DFT results

Calculations on tetragonal Hg₄STe₃ (P4̄m2) with Stillinger-Weber (force field) yield a polycrystalline shear modulus in the Voigt-Reuss-Hill approximation of 15.83 GPa, an E_VRH of 42.74 GPa, an elastic modulus C11 of 70.18 GPa, an elastic modulus C12 of 32.29 GPa, an elastic modulus C13 of 39.63 GPa and an elastic modulus C33 of 62.76 GPa.

With MACE-MPA-0 (machine-learned potential), we obtain for monoclinic SnGeSiO₆ (P2) (remark: without LO-TO splitting) a maximum zone-center phonon frequency (no LO-TO splitting) of 1029 cm-1.

With PBEsol, we obtain for orthorhombic Cs₂HgS₂ (Pbam) (-2.4% equibiaxial strain in (010)) a largest Cs–ligand distance in the first coordination shell of 4.415 Å and an ε⊥ (normal to the (010) plane) of 2.476 %.

Calculations on rhombohedral CsAsF₆ (R3̄) with PBE (remark: doubtful) yield an average volume per atom of 19.7 Å³ per atom.

Calculations on trigonal BiI₃ (P3̄1m) with HSE06 yield a calculated band-gap energy of 2.84 eV. Experimentally, BiI3 (trigonal layered, R-3) has a band gap of 1.73 eV (bulk).

Calculations on monoclinic InAl₃N₄ (Cm) with PBE+D3(BJ) yield an effective mass of electrons of 0.24 m_e.

With PBEsol, we obtain for CuPt-ordered In₂PAs an a-axis length of 4.223 Å, a unit-cell edge length c of 20.69 Å, a calculated density of 5.231 g cm⁻³, a mean NN distance of 2.566 Å, a min. In–1NN distance of 2.544 Å and a largest In–ligand distance in the first coordination shell of 2.627 Å.

With PBE+D3, we obtain for orthorhombic Al₅NP₄ (Imm2) (-1.6% strain applied along the [010] axis) a calculated direct band gap of 0.605 eV.

With PBEsol, we obtain for hexagonal Ti₃Mn₃Sn₂ (P6̄m2) a magnetization M of 0.51 μB per atom.

Calculations on tetragonal MnFeCo₃Pt₃ (P4mm) with PET-OMat-S (machine-learned potential) yield a polycrystalline shear modulus in the Voigt-Reuss-Hill approximation of 85.02 GPa, an E_VRH of 209.1 GPa, an elastic modulus C11 of 190.1 GPa, an elastic modulus C12 of 80.56 GPa, an elastic modulus C13 of 104.8 GPa and an elastic modulus C33 of 206.0 GPa.

Calculations on 2H-WS₂ (+1.5% equibiaxial strain in (0001)) with GFN1-xTB (tight binding) yield a mh* (harmonic average over directions) of 0.595 m_e, a strain-induced change in total energy of 5.552 meV/atom and an avg. in-plane stress (+ = tension) of 3.385 GPa. Measurements on WS2 (single-layer 2H, P63/mmc) find a hole mass of 0.45 m_e (monolayer, doped, 85 K, ARPES).

With PBE, we obtain for ErNiSn4 (Cmmm) an average volume per atom of 23.4 Å³ per atom.

Calculations on Cu2NiSn (F-43m) with PET-OMat-S (machine-learned potential) (remark: without LO-TO splitting) yield a maximum zone-center phonon frequency (no LO-TO splitting) of 200 cm-1.

With rev-vdW-DF2, we obtain for monoclinic SnPb₃Se₂Te₂ (Pm) a calculated density of 7.497 g cm⁻³, a mean NN distance of 3.040 Å, an a-axis length of 4.547 Å, a length of lattice vector b of 4.460 Å, a unit-cell edge length c of 12.60 Å and a β angle of the conventional unit cell of 90.55 deg.

With PBE, we obtain for hexagonal Sc₂FeO₃S (P6̄m2) (ferromagnetic) a N(E) within ~0.4 eV of EF of 0.203 states/eV per atom, a spin polarization P close to the Fermi level of -60.22 % and a largest single-site spin moment (m_max) of 3.412 μB.

With r2SCAN, we obtain for trigonal In₃AlGa₂As₆ (P31m) an elastic modulus C13 of 31.01 GPa, an elastic modulus C33 of 138.9 GPa, an elastic modulus C44 of 28.96 GPa, a νH of 0.267, a Vickers hardness (empirical model) of 5.288 GPa and a longitudinal wave speed cL in a polycrystal of 4.608 km/s.

With HSE06@PBE, we obtain for a sheet of Sb₂SeTe₂ (under an in-plane biaxial strain of +1%) a calculated direct band gap of 1.227 eV.

Calculations on cubic KBH₄ (F4̄3m) (+2% strain applied along the [110] axis) with SevenNet-l3i5 (machine-learned potential) yield a strain-induced change in total energy of 0.275 meV/atom and a σ_uniaxial (tensile > 0) of 0.355 GPa.

With r2SCAN+rVV10, we obtain for calomel (HgCl) an average volume per atom of 27.0 Å³ per atom. In the lab, it shows a volume of 27.35 Å³/atom (diffraction).

Calculations on NaCl-type MgSe with PBE yield an average volume per atom of 20.8 Å³ per atom.

Calculations on SnF2Br2 (Cmmm) (-2.4% biaxial strain in the (010) plane) with HSE06 yield a calculated direct band gap of 2.710 eV.

With MEAM (force field), we obtain for orthorhombic FeCoNi₂ (Pmm2) (-3% equibiaxial strain in (001)) an average volume per atom of 10.9 Å³ per atom.

Calculations on ScPb2TaO6 (Amm2) with PBEsol yield a mh* (harmonic average over directions) of 0.568 m_e.

Calculations on rhombohedral Co₄GeSi₃ (R3) with GFN1-xTB (tight binding) yield an average volume per atom of 11.6 Å³ per atom.

With PBE, we obtain for monoclinic FeNi₅O₆ (C2/m) (+1% equibiaxial strain in (001)) (remark: not the ground state) a calculated band-gap energy of 0.00 eV.

With HSE06, we obtain for LaLu2SbO6 (R32) a calculated direct band gap of 1.832 eV.

Calculations on monoclinic Al₄P₃As (Cm) with r2SCAN yield a min. As–1NN distance of 2.428 Å and a largest As–ligand distance in the first coordination shell of 2.446 Å.

With r2SCAN, we obtain for monoclinic In₄SiO₈ (C2/m) (P = 1.5 GPa) a calculated band-gap energy of 1.81 eV.

Calculations on tetragonal KMnP (P4/nmm) with PET-OMat-S (machine-learned potential) yield an average volume per atom of 26.2 Å³ per atom. Experiment gives it a volume of 22.77 Å³/atom (diffraction).

With r2SCAN, we obtain for a sheet of CuInP₂Se₆ (uniaxial strain εxx = +1%, x ∥ shortest lattice vector) a calculated band-gap energy of 0.84 eV.

Calculations on monoclinic MnPSe₃ (C2/m) with r2SCAN (remark: doubtful: it includes the strain energy of another functional's geometry) yield a ΔHf of -0.51 eV per atom.

Calculations on rhombohedral Ge₇Si₃ (R3m) with GFN1-xTB (tight binding) (remark: doubtful: the gap is so narrow that the bands may be inverted) yield an effective mass of electrons of 0.32 m_e.